Calculated properties

BaBiO3 [R3] was studied in GGA-PBEsol (remark: without LO-TO splitting), where its highest-frequency Γ mode without LO–TO splitting equals 536 cm⁻¹. Experiment gives BaBiO3 (breathing-distorted perovskite, C2/m) a highest zone-centre phonon of 565 cm⁻¹ (Raman scattering).
Within GGA-PBEsol, Bi3Sb2Te [P-3m1] (remark: without LO-TO splitting) is found to have a highest-frequency Γ mode without LO–TO splitting of 125 cm⁻¹.
AlRhZn2 [I-4m2] was studied in PET-OMat-S (machine-learned potential) (remark: without LO-TO splitting), where its highest-frequency Γ mode without LO–TO splitting equals 280 cm⁻¹.
GeSi5 [Imm2] (-0.75% strain applied along the [010] axis) was studied in GGA-PBEsol (remark: without LO-TO splitting), where its highest-frequency Γ mode without LO–TO splitting equals 503 cm⁻¹.